DFT results

Formula	Symmetry	Case	Method	Remark	Cell volume per atom [Å³ per atom]	expt.
E-phase NiTiSi	-	at 9 GPa	DFT-PBEsol	-	12.3	NiTiSi (Pnma) at ambient pressure: volume 13.19 Å³/atom (diffraction)
Ru2LaCaO6	No. 225	-	DFT-r2SCAN	-	12.1	-
Ti3CaBa2O9	No. 38	-	rigid-ion Morse (force field)	doubtful	12.4	-
TiSnSr2O6	No. 25	-	PW91	-	13.3	-
HfZrO4	P-4m2	+2.4% biaxial strain in the (100) plane	PET-MAD-S 1.6 (machine-learned potential)	-	11.5	-
Te	No. 12	-	SevenNet-0 (machine-learned potential)	doubtful: it relaxed to a cell whose proportions differ from the given one's by over 8%	32.7	Te (P3121): volume 33.94 Å³/atom (diffraction)
NbTaC2	No. 166	+3% biaxial strain in the (0001) plane	r²SCAN+D3(BJ)	-	11.5	-
w-BN	No. 186	-	revPBE+D3	-	5.9	BN (F-43m): volume 5.91 Å³/atom (diffraction)